First-principles data

- InNbO<sub>2</sub>S<sub>2</sub> (P2<sub>1</sub>), -1.6% biaxial strain in the (001) plane: PBEsol lattice constant a 5.656 Å, lattice constant b 5.594 Å, lattice constant c 5.856 Å, density 5.466 g/cm³, mean distance to the nearest neighbour 2.162 Å, shortest distance from S to its first shell of neighbours 2.559 Å
- AlBN<sub>2</sub> (Pmm2), at 1.5 GPa: r²SCAN+rVV10 lattice constant a 2.745 Å, lattice constant b 6.073 Å, lattice constant c 4.986 Å, density 2.630 g/cm³, mean distance to the nearest neighbour 1.531 Å, shortest distance from N to its first shell of neighbours 1.408 Å
- Cs<sub>2</sub>Pb<sub>2</sub>Cl<sub>3</sub>Br<sub>3</sub> (P-4m2): PBEsol lattice constant a 5.748 Å, lattice constant c 11.49 Å, density 4.488 g/cm³, mean distance to the nearest neighbour 3.086 Å, shortest distance from Cs to its first shell of neighbours 3.973 Å, longest distance from Cs to its first shell of neighbours 4.157 Å
- InGaSeTe (P3m1): PBE+D3(BJ) lattice constant a 4.058 Å, lattice constant c 33.20 Å, density 5.487 g/cm³, mean distance to the nearest neighbour 2.645 Å
- BaSrHfSnO6 (Pmmm), -1.6% uniaxial strain along [010]: r2SCAN lattice constant a 4.146 Å, lattice constant b 5.718 Å, lattice constant c 5.856 Å, density 7.393 g/cm³, mean distance to the nearest neighbour 2.211 Å, shortest distance from O to its first shell of neighbours 2.038 Å
- Ru<sub>2</sub>Ni<sub>2</sub>SiGe (P3m1), at 2.5 GPa: PBEsol lattice constant a 4.033 Å, lattice constant c 5.115 Å, density 9.683 g/cm³, mean distance to the nearest neighbour 2.429 Å, mean distance from the Ru site to its first shell of neighbours 2.626 Å
- Co<sub>2</sub>PtNiSi<sub>4</sub> (Pm): PBEsol lattice constant a 5.170 Å, lattice constant b 3.312 Å, lattice constant c 5.790 Å, density 8.107 g/cm³, mean distance to the nearest neighbour 2.284 Å, β of the conventional cell 90.23 °
- orthorhombic NiGe, -1.5% uniaxial strain along [100]: PBE lattice constant a 5.310 Å, lattice constant b 3.514 Å, lattice constant c 5.852 Å, density 7.990 g/cm³, mean distance to the nearest neighbour 2.348 Å, shortest distance from Ge to its first shell of neighbours 2.348 Å; vs measured: NiGe (Pnma): a = 5.381, b = 3.428, c = 5.811 Å (diffraction, on the paper's own axes)
- La<sub>2</sub>S<sub>2</sub>Te (I4/mmm): PBEsol lattice constant a 4.533 Å, lattice constant c 14.10 Å, density 5.383 g/cm³, mean distance to the nearest neighbour 2.951 Å, shortest distance from S to its first shell of neighbours 2.749 Å, longest distance from S to its first shell of neighbours 2.749 Å
- Eu6FeNiTl (Immm): PBE+U lattice constant a 10.20 Å, lattice constant b 10.60 Å, lattice constant c 10.98 Å
- ordered Zr<sub>0.25</sub>Ti<sub>0.75</sub>N (C2/m): PBE lattice constant a 10.17 Å, lattice constant b 3.071 Å, lattice constant c 5.340 Å, density 5.881 g/cm³, mean distance to the nearest neighbour 2.116 Å, β of the conventional cell 99.96 °
- HfVN<sub>2</sub> (P4/mmm): PBE (remark: not the ground state) lattice constant a 3.101 Å, lattice constant c 4.393 Å, density 10.12 g/cm³, mean distance to the nearest neighbour 2.193 Å, shortest distance from V to its first shell of neighbours 2.193 Å, longest distance from V to its first shell of neighbours 2.196 Å
- In<sub>3</sub>BP<sub>4</sub> (P-43m), at 1 GPa: PBEsol lattice constant a 5.511 Å, density 4.753 g/cm³, mean distance to the nearest neighbour 2.220 Å, shortest distance from P to its first shell of neighbours 2.038 Å, longest distance from P to its first shell of neighbours 2.038 Å, change in volume -1.172 %
- TmCo5Sb (Pnma): PBE lattice constant a 8.058 Å, lattice constant b 4.797 Å, lattice constant c 10.24 Å
- AgSeVO<sub>5</sub> (Pbcm), +1.5% biaxial strain in the (100) plane: PBEsol lattice constant a 3.871 Å, lattice constant b 20.67 Å, lattice constant c 5.334 Å, density 4.946 g/cm³, mean distance to the nearest neighbour 1.781 Å, shortest distance from V to its first shell of neighbours 1.623 Å
- CrB (Cmcm), +0.8% biaxial strain in the (001) plane: PBEsol lattice constant a 2.916 Å, lattice constant b 7.836 Å, lattice constant c 2.881 Å, density 6.338 g/cm³, mean distance to the nearest neighbour 1.955 Å, shortest distance from Cr to its first shell of neighbours 2.143 Å; vs measured: CrB (Cmcm): a = 2.978, b = 7.87, c = 2.935 Å (on the paper's own axes); unstrained CrB (orthorhombic, Cmcm): density = 6.11 g/cm³ (X-ray density)
- Hg2ZnTe3 (C2), -1% biaxial strain in the (001) plane: PBE lattice constant a 7.443 Å, lattice constant c 10.43 Å, density 7.487 g/cm³, mean distance to the nearest neighbour 2.708 Å, shortest distance from Zn to its first shell of neighbours 2.678 Å, longest distance from Zn to its first shell of neighbours 2.755 Å
- TaCo<sub>3</sub> (R-3m), at 15 GPa: PBEsol lattice constant a 5.006 Å, lattice constant c 18.21 Å, density 13.53 g/cm³, mean distance to the nearest neighbour 2.420 Å, shortest distance from Co to its first shell of neighbours 2.365 Å, longest distance from Co to its first shell of neighbours 2.641 Å; vs measured: TaCo3 (α, Cu3Au type, Pm-3m) at ambient pressure: density = 12.25 g/cm³ (X-ray density, metastable phase, X-ray diffraction); TaCo3 (R-3m) at ambient pressure: a = 5.186, c = 18.87 Å (diffraction)
- 1T-TaS<sub>2</sub>, at 4 GPa: PBE+D3(BJ) lattice constant a 3.282 Å, lattice constant c 5.561 Å, density 7.844 g/cm³, mean distance to the nearest neighbour 2.451 Å, shortest distance from S to its first shell of neighbours 2.451 Å, longest distance from S to its first shell of neighbours 2.451 Å; vs measured: TaS2 (1T, P-3m1) at ambient pressure: a = 3.36, c = 5.9 Å (298 K, powder X-ray diffraction); TaS2 (1s, P-3m1) at ambient pressure: density = 7.16 g/cm³ (x-ray)
- ordered W<sub>0.5</sub>Mo<sub>0.5</sub>S<sub>2</sub> (P-3m1): PBE+D3(BJ) lattice constant a 3.151 Å, lattice constant c 24.20 Å, density 6.512 g/cm³, mean distance to the nearest neighbour 2.404 Å
- ZrRuSi (P-62m): r2SCAN lattice constant a 6.680 Å, lattice constant c 3.697 Å, density 7.683 g/cm³, mean distance to the nearest neighbour 2.579 Å, shortest distance from Zr to its first shell of neighbours 2.732 Å, longest distance from Zr to its first shell of neighbours 3.039 Å; vs measured: a = 6.684, c = 3.672 Å (diffraction)
- TiSiC<sub>2</sub> (P6<sub>3</sub>mc), +3% uniaxial strain along [0001]: PBE lattice constant a 3.173 Å, lattice constant c 11.04 Å, density 3.448 g/cm³, mean distance to the nearest neighbour 1.954 Å, shortest distance from Ti to its first shell of neighbours 2.014 Å, longest distance from Ti to its first shell of neighbours 2.139 Å
- ordered Mg<sub>0.75</sub>Zn<sub>0.25</sub>O (P2/m): PBE lattice constant a 5.232 Å, lattice constant b 3.024 Å, lattice constant c 10.02 Å, density 4.302 g/cm³, mean distance to the nearest neighbour 2.126 Å, β of the conventional cell 100.1 °
- In<sub>2</sub>GaN<sub>3</sub> (Cm), -1.2% uniaxial strain along [001]: PBE lattice constant a 12.80 Å, lattice constant b 3.457 Å, lattice constant c 8.107 Å, density 6.533 g/cm³, mean distance to the nearest neighbour 2.053 Å, shortest distance from Ga to its first shell of neighbours 1.958 Å